{"formula": "hexagonal PtMoSi", "sg": "P-62m", "case": "at a pressure of 3 GPa", "xc": "PBEsol", "volume [Å³/atom]": 14}
{"formula": "ZrSnHf2Si4O16", "sg": "Immm", "case": "-1.2% biaxial strain in the (001) plane", "xc": "PET-MAD-S 1.6 (machine-learned potential)", "volume [Å³/atom]": 10}
{"formula": "rhombohedral SnBi", "sg": "R-3m", "xc": "PET-OMat-S (machine-learned potential)", "volume [Å³/atom]": 30}
{"formula": "anti-NiAs-type niobium nitride", "case": "(0001) in-plane biaxial strain of -0.5%", "lab value": "unstrained NbN (P63/mmc): volume 10.55 Å³/atom (diffraction)", "xc": "PET-OMat-S (machine-learned potential)", "volume [Å³/atom]": 11}
{"formula": "Al2PAs", "sg": "P3m1", "case": "at 0.5 GPa", "xc": "GFN1-xTB (tight binding)", "volume [Å³/atom]": 21}
{"formula": "rhombohedral Pt3NiAl4", "sg": "R3", "case": "ε_[1-100] = +2%, uniaxial", "xc": "PET-MAD-S 1.6 (machine-learned potential)", "volume [Å³/atom]": 14}
{"formula": "tetragonal BaAl2HfO6", "sg": "P4/mmm", "xc": "PET-OMat-S (machine-learned potential)", "volume [Å³/atom]": 11}
{"formula": "rhombohedral Ta2Nb3N5", "sg": "R-3m", "xc": "r2SCAN", "volume [Å³/atom]": 11}
{"formula": "rhombohedral InAlO3", "sg": "R32", "case": "ε_[0001] = +2.25%, uniaxial", "xc": "optB88-vdW", "volume [Å³/atom]": 11}
{"formula": "cubic BaSrMgTeO6", "sg": "F-43m", "xc": "r2SCAN", "volume [Å³/atom]": 13}
{"formula": "PdAg4Cd2In", "sg": "R-3m", "xc": "BLYP", "volume [Å³/atom]": 20}
{"formula": "monoclinic HfZrSi2", "sg": "P2_1/c", "case": "ε_[001] = -1.5%, uniaxial", "xc": "PBEsol", "volume [Å³/atom]": 17}
{"formula": "orthorhombic YAl3N4", "sg": "Pmmm", "xc": "PET-OMat-S (machine-learned potential)", "volume [Å³/atom]": 10}
{"formula": "AlCu", "sg": "Pm-3m", "case": "started as P4/mmm", "lab value": "AlCu (C2/m): volume 14.03 Å³/atom (diffraction)", "xc": "EAM (force field)", "volume [Å³/atom]": 11}
{"formula": "ScAlO3", "sg": "Cm", "lab value": "ScAlO3 (Pnma): volume 9.30 Å³/atom (283 K, diffraction)", "xc": "PBEsol", "volume [Å³/atom]": 11}
{"formula": "tetragonal Hf2SnTiO8", "sg": "I-42m", "xc": "MACE-MPA-0+D3(BJ) (machine-learned potential)", "volume [Å³/atom]": 11}
{"formula": "PbSnSSe", "sg": "R3m", "case": "at 1 GPa", "xc": "PBEsol", "volume [Å³/atom]": 26}
{"formula": "cubic BAl3As4", "sg": "P-43m", "xc": "PBEsol", "volume [Å³/atom]": 20}
{"formula": "hexagonal strontium oxide (SrO)", "sg": "P6_3/mmc", "case": "wurtzite input cell", "lab value": "SrO (Fm-3m): volume 17.19 Å³/atom (298 K, diffraction)", "xc": "PBEsol", "volume [Å³/atom]": 20}
{"formula": "trigonal Hf2VN3", "sg": "P-3m1", "case": "(11-20) in-plane biaxial strain of -2.4%", "xc": "MACE-MPA-0 (machine-learned potential)", "volume [Å³/atom]": 10}
{"formula": "monoclinic Li2TaNbO6", "sg": "C2/c", "xc": "PBEsol", "volume [Å³/atom]": 12}
{"formula": "monoclinic MgCd2ZnO4", "sg": "Cm", "case": "ε_[100] = -0.75%, uniaxial", "xc": "MACE-MPA-0 (machine-learned potential)", "volume [Å³/atom]": 15}
{"formula": "beta′-AgZn", "sg": "Pm-3m", "lab value": "volume 15.72 Å³/atom (diffraction)", "xc": "PET-OMAD-S (machine-learned potential)", "volume [Å³/atom]": 15}
{"formula": "cubic Zn2Ta2O7", "sg": "Fd-3m", "xc": "MACE-MPA-0+D3(BJ) (machine-learned potential)", "volume [Å³/atom]": 12}
{"formula": "rhombohedral Li2VCo3O8", "sg": "R3m", "xc": "PBE", "volume [Å³/atom]": 9}
{"formula": "MgZn5O6", "sg": "P3m1", "case": "+2% uniaxial strain along [1-100]", "xc": "r2SCAN", "volume [Å³/atom]": 12}
{"formula": "rock-salt hafnium nitride", "case": "at a pressure of 10 GPa", "lab value": "HfN (Fm-3m) at ambient pressure: volume 11.53 Å³/atom (diffraction)", "xc": "LDA", "volume [Å³/atom]": 11}
{"formula": "tetragonal BaFCl", "sg": "P4/nmm", "lab value": "volume 23.25 Å³/atom (diffraction)", "xc": "PBEsol", "volume [Å³/atom]": 22}
{"formula": "rock-salt lutetium monotelluride", "sg": "Fm-3m", "lab value": "volume 26.48 Å³/atom (diffraction)", "xc": "revTPSS", "volume [Å³/atom]": 27}
{"formula": "SnSi4C2Ge3", "sg": "Cm", "xc": "SevenNet-l3i5 (machine-learned potential)", "volume [Å³/atom]": 18}
{"formula": "δ-titanium nitride", "lab value": "volume 9.51 Å³/atom (diffraction)", "xc": "PW91", "volume [Å³/atom]": 10}
{"formula": "ZrTa2Nb2N5", "sg": "R-3m", "xc": "PBEsol", "volume [Å³/atom]": 11}